DFT results

CoPt$_3$ (P4/nmm), keeping the CoMn$_3$ lattice
functional: GGA-PBEsol
net magnetization: 0.24 μ_B/atom
measured: unstrained Co0.25Pt0.75 (Pm-3m): saturation moment per atom 0.61 μB

zinc-blende CdSe (F$\bar{4}$3m)
functional: CHGNet 0.3.0 (machine-learned potential)
average volume per atom: 29.9 Å3/atom
measured: CdSe (P63mc): volume 28.05 Å³/atom (diffraction)

CsPO$_2$ (P3$_1$21)
functional: SevenNet-0 (machine-learned potential)
average volume per atom: 29.0 Å3/atom

CoRh (Pnma), keeping the CoNi lattice
functional: r²SCAN
net magnetization: 1.12 μ_B/atom

orthorhombic BaCu$_2$Se$_2$, +2.4% equibiaxial strain in (001)
functional: r²SCAN-L
theoretical bandgap energy: 0.81 eV
measured: unstrained BaCu2Se2 (Pnma): band gap 1.8 eV (powder, 295 K, diffuse reflectance)

CaTiS$_3$ (Pm$\bar{3}$m)
functional: r²SCAN
D$_{calc}$: 2.890 g/cc
average nearest-neighbor distance: 2.561 Å
lattice parameter a: 4.730 Å
mean distance d$_{avg}$ of the 2 nearest atoms from the S site: 2.365 Å

Hf$_3$ScP$_2$ (P$\bar{4}$m2)
functional: PET-OMat-S (machine-learned potential)
C44: 72.67 GPa
ν (Hill average): 0.276
polycrystalline longitudinal elastic wave velocity v$_l$: 4.781 km s⁻¹
shear sound speed (polycrystalline): 2.658 km s⁻¹
Θ$_D$ (elastic): 337.8 K

Ti$_4$CuAl (P4/mmm), +0.75% equibiaxial strain in (110)
functional: LDA (VWN)
density of states within about 0.2 eV of the Fermi energy: 0.933 states/eV per atom

TiSiP (P4/nmm), +1.5% [110] uniaxial strain
functional: WC
density of states within about 0.2 eV of the Fermi energy: 0.368 states/eV per atom

Ti2WRu3Si3 (Amm2)
functional: GGA-PBEsol
average volume per atom: 13.9 Å3/atom

C$_2$H$_3$P (Cmc2$_1$), P = 4.5 GPa
functional: HSE06+D3
dilatation ΔV/V: -29.16 %

HfSn$_2$SiO$_8$ (Pmmn)
functional: MACE-MPA-0 (machine-learned potential)
average volume per atom: 11.3 Å3/atom

TiAl$_2$ (I4$_1$/amd)
functional: TASK
density of states within about 0.4 eV of the Fermi energy: 0.384 states/eV per atom

CaScSb$_2$ (I4/mmm), +3.6% equibiaxial strain in (001)
functional: PET-OMat-S (machine-learned potential)
ΔE vs. the undeformed cell: 18.34 meV per atom
half-trace of the in-plane stress tensor (compression negative): 2.686 GPa

CuAg$_2$NbS$_3$Te (Cc)
functional: PET-MAD-S 1.6 (machine-learned potential)
average volume per atom: 26.3 Å3/atom

Sc$_2$TiInO$_6$ (R3)
functional: DFT-LDA
remark: doubtful: the smearing may have much effect on the result
net magnetization: 0.08 μ_B/atom

Ag$_7$Pb$_3$ (C2/m), P = 7.5 GPa
functional: HSE
density of states within about 0.2 eV of the Fermi energy: 0.260 states/eV per atom

double perovskite Sr$_2$NiWO$_6$ (I4/m)
functional: r²SCAN
remark: doubtful
hole conductivity effective mass (directional harmonic mean): 0.740 m0

RuO$_4$ (C2/c)
functional: CAM-B3LYP
theoretical minimum direct energy gap: 6.944 eV

Co$_8$NiAg (P3m1), +1% equibiaxial strain in (11$\bar{2}$0)
functional: EAM (force field)
ΔE vs. the undeformed cell: 1.811 meV per atom
half-trace of the in-plane stress tensor (compression negative): 2.488 GPa

Hf3Ta2N5 (C2/m)
functional: r²SCAN
mean distance d$_{avg}$ of the 6 nearest atoms from the Ta site: 2.263 Å

FePb$_4$ (P4/mcc), keeping the FeSn$_4$ lattice
functional: HSE
remark: doubtful
bulk modulus K: 107 GPa

K$_2$PdF$_6$ (Fm$\bar{3}$m)
functional: PET-MAD-S 1.6 (machine-learned potential)
G$_{Hill}$: 11.17 GPa
E$_{VRH}$: 29.08 GPa
C11: 38.47 GPa
C12: 17.45 GPa
C44: 11.63 GPa
ν (Hill average): 0.302

In$_4$GaAs$_3$Sb$_2$ (Imm2), +1.5% equibiaxial strain in (010)
functional: r²SCAN
d$_{max}$ from As to its first coordination shell: 2.903 Å
ε$_{zz}$ (z normal to the (010) plane): -0.751 %

ordered Ga$_{0.4}$Al$_{0.6}$N (Imm2)
functional: GGA-PBEsol
effective mass of electrons: 0.25 m0

BaMg$_2$Cd$_3$ (P4/mmm)
functional: r²SCAN
density of states within about 0.2 eV of the Fermi energy: 0.436 states/eV per atom

LuZnSn$_2$ (P4/nmm)
functional: r²SCAN
density of states within about 0.2 eV of the Fermi energy: 0.375 states/eV per atom

Mg$_2$Pt$_2$ZnIn (P$\bar{4}$m2)
functional: r²SCAN+D3(BJ)-ATM
density of states within about 0.2 eV of the Fermi energy: 0.393 states/eV per atom

CaAu$_2$SiS$_4$ (I222)
functional: r²SCAN
ΔE$_f$: -0.90 eV per atom

GaAl$_4$N$_2$As$_3$ (I$\bar{4}$m2)
functional: GGA-PBEsol
remark: doubtful
hole conductivity effective mass (directional harmonic mean): 0.415 m0

CH$_4$ (I$\bar{4}$3m)
functional: HSE06+D3
remark: doubtful: the pseudopotential, basis or grid may have caused an error
hole conductivity effective mass (directional harmonic mean): 2.058 m0

NbRh (Pmma)
functional: HSEsol
density of states within about 0.4 eV of the Fermi energy: 0.688 states/eV per atom